Simulation summary

| formula | symmetry | case | experiment | functional | remark | calculated electronic band gap [eV] |
|---|---|---|---|---|---|---|
| ordered Sn0.5Ge0.25Si0.25O2 | C2, monoclinic | +1.5% [100] uniaxial strain | - | mBJ | - | 4.83 |
| zinc-blende CdS | F-43m | -3% biaxial strain in the (111) plane | unstrained CdS (F-43m): band gap 2.5 eV | HSE06@PBE | - | 1.86 |
| zinc-blende CuCl | F-43m, cubic | under biaxial strain of +1.5% in the (110) plane | unstrained CuCl (F-43m): band gap 3.4 eV (direct) | GW (G0W0@PBE) | - | 1.27 |
| GaAlS3 | C2/m | - | - | PBE0@PBE | - | 3.15 |
| ordered AlTa0.5Nb0.5O4 | C2, monoclinic | - | - | r²SCAN | - | 3.26 |
| Au2AgSn | P-6m2, hexagonal | under biaxial strain of -0.8% in the (0001) plane | - | r2SCAN+rVV10 | - | 0.00 |
| Mo6NiSe8 | R-3, rhombohedral | - | - | GGA-PBE | - | 0.00 |
| BaPdNiAs2 | I-4m2 | +1% biaxial strain in the (110) plane | - | GGA-PBEsol | - | 0.00 |
| Ca3PF3 | Pm-3m, cubic | - | - | HSE06@PBE | - | 3.43 |
| LiMgSb | P4/nmm, tetragonal | - | - | HSE06+D3(BJ) | - | 0.00 |
| ordered Mg0.5Zn0.5O | P-4m2, tetragonal | under biaxial strain of +1% in the (001) plane | Mg0.5Zn0.5O (alloy): band gap 4.5 eV (film) | LDA | - | 2.13 |
| ordered Zn0.5Hg0.5Se0.75Te0.25 | Pm, monoclinic | - | - | PBEsol+U | - | 0.00 |
| GeBi2Te4 | - | sheet | - | GGA-PBEsol | - | 0.93 |
| Ir6PtNi | P-6m2, hexagonal | - | - | BLYP | - | 0.00 |
| ordered Cd0.5Zn0.5Se | P3m1, trigonal | - | Cd0.5Zn0.5Se (alloy, F-43m): band gap 2.1 eV (experimental value quoted from Adachi's 2009 compilation) | HSE06@PBE | - | 1.62 |
| rutile MgF2 | - | - | band gap 12.2 eV | LDA | - | 6.46 |
| PbSiP2 | R3m | +1.6% biaxial strain in the (0001) plane, other dimensions held | - | HSE06 | - | 1.00 |
| Bi2STe2 | Cm, monoclinic | - | Bi2STe2 (R-3m): band gap 0.22 eV (polycrystal, from the Seebeck coefficient against temperature) | LDA | - | 0.18 |
| SnGe5N8 | F-43m | -0.8% uniaxial strain along [001] | - | HSE06@PBE | - | 2.52 |
| Nb2O5 | Pmmn, orthorhombic | +2% [001] uniaxial strain, lateral dimensions fixed | Nb2O5 (phase not stated): band gap 3.4 eV (n-type) | AM05 | - | 2.36 |
| 2H-InAs | - | - | InAs (wurtzite, P63mc): band gap 0.44 eV (nanostructure, 300 K, polarized photocurrent spectroscopy) | HSE06 | - | 0.19 |
| LaTiO3 | I4/mcm, tetragonal | - | LaTiO3 (orthorhombic perovskite, Pbnm, Pnma): band gap 0.2 eV | HSE06 | - | 0.00 |
| ordered CdIn0.5Ga1.5O4 | R-3m, rhombohedral | - | - | HSE06@PBE | - | 2.87 |
| Nd2CuO4-type La2PdO4 | - | at 6 GPa | - | r²SCAN | - | 0.00 |
| ordered Sr0.5Ca0.5O | P-6m2, hexagonal | - | - | PBE0@PBE | - | 5.66 |
| Mg2Cd6S3Se5 | Cm | +1% biaxial strain in the (001) plane | - | r²SCAN | - | 1.41 |
| CO2 | C2 | -4.5% biaxial strain in the (001) plane | - | HSE06@PBE | - | 10.05 |
| Na2Zn2SiSe | P4mm | +3% biaxial strain in the (001) plane | - | LDA | doubtful: the gap is so narrow that the bands may be crossed or inverted | 0.07 |
| SnGeSi2N4 | I-4 | at 8 GPa | - | GGA-PBEsol | - | 0.00 |
| ordered GaSe0.75S0.25 | P3m1, trigonal | applied [11-20]–[0001] shear of +5.4% | - | HSE06@PBE | - | 1.61 |
| TlAlPAs | P3m1, trigonal | lattice fixed to that of InAlPAs | - | HSE06 | - | 0.47 |
| 6H-ZnS | - | - | band gap 3.84 eV (6H) | GGA-PBE | - | 2.24 |